Calculated properties

Li4O5Te (#87) by r²SCANh → average volume per atom 9 Å3/atom [experiment: Li4O5Te (P-1): volume = 9.12 Å³/atom (diffraction)]
Na5Te3 (I4/m) by r2SCAN → magnetic moment per atom 0.0 μB/atom
B4O3N2 (Imm2) by AFQMC on cohesion (against r²SCAN) → cohesive energy correction ΔE_coh from AFQMC -0.04 eV/atom
MnNaO4Sb (#129) by r²SCAN+U → enthalpy of formation -1.8 eV/atom
AgF6LiMg2 (#71) by r2SCAN → average volume per atom 11 Å3/atom
Li2AuBi (F-43m) by r²SCAN+rVV10 → density 9.25 g/cm^3, E_hull (compound itself excluded from the hull) 24 meV per atom, E_coh 2.85 eV/atom, N(EF) 0.10 per eV per atom
chalcopyrite CuGaS2 (I-42d) by PBE → calculated minimum direct energy gap 0.65 eV [experiment: band gap = 2.44 eV (chalcopyrite)]
Ga3O7P (#160) by r2SCAN → calculated band gap 4.2 eV
NaF (sodium fluoride) (#63) by HSE06 → calculated band gap 8.2 eV [experiment: NaF (Fm-3m): band gap = 11.5 eV (approximate value)]
AlLiS4Si (#82) by HSEsol → calculated minimum direct energy gap 4.50 eV, density 2.17 g/cm^3, E_hull (compound itself excluded from the hull) 8 meV per atom
OsNCl3 (P42nm) by rev-vdW-DF2 → density 4.77 g/cm^3, E_hull (compound itself excluded from the hull) 132 meV per atom
LiNa2NbO4 (#4) by r2SCAN → average volume per atom 14 Å3/atom
Cr2MnO5 (#15) by r²SCAN+U → maximum local magnetic moment 2.56 Bohr magnetons, magnetization 0.00 T, E(lowest non-FM order) − E(FM) -9 meV per magnetic atom
BPS6Sc2 (#146) by r²SCAN+rVV10 → magnetic moment per atom 0.0 μB/atom
NaIr2B2 (Fddd) by r2SCAN → density 9.99 g/cm^3, E_coh 5.94 eV/atom, N(EF) 0.22 per eV per atom
Mn3RhSc2 (#194) by r2SCAN → E_hull (compound itself excluded from the hull) 45 meV per atom, N(EF) 0.74 per eV per atom
Rb3VO4 (Cc) by HSE06 → calculated minimum direct energy gap 5.63 eV
LiTlY2 (#225) by r2SCAN → bulk modulus B 52 GPa
LaF3 (R-3c) by r2SCAN → magnetic moment per atom 0.0 μB/atom
Al5Cr3Mn4O16 (#3) by r2SCAN → enthalpy of formation -2.7 eV/atom
Ti4Ni3Cu (Pmm2) by r2SCAN → maximum local magnetic moment 0.18 Bohr magnetons, magnetization 0.00 T, magnitude of the spin polarization at the Fermi level 0.0 %, E(lowest non-FM order) − E(FM) -4 meV per magnetic atom
Ba2INaO6 (#225) by HSE06 → calculated minimum direct energy gap 4.39 eV
Ca(OH)Cl (calcium hydroxychloride) (#186) by HSE06 → calculated band gap 6.9 eV
AlNaO4Si (#174) by r2SCAN → average volume per atom 9 Å3/atom [experiment: AlNaO4Si (P32): volume = 13.44 Å³/atom (300 K, diffraction)]